First-principles data

Compound & Space group & Case & Functional & Result & experiment \\
\hline
At₃Tl₂ & I4₁/amd & - & DFT-LDA & formation energy from the elements -0.55 eV atom⁻¹ & - \\
Si & Ia3̄ & under 3 GPa pressure & MS0 & V/N 17.7 Å³ per atom & Si (Ia-3) at ambient pressure: volume 18.26 Å³/atom (diffraction) \\
CdMg₂S₂Se₂Zn & C2 & - & r2SCAN+D3(BJ) & V/N 23.8 Å³ per atom & - \\
C₂SiTi & P6₃mc & - & MS-PBEl & V/N 11.8 Å³ per atom & - \\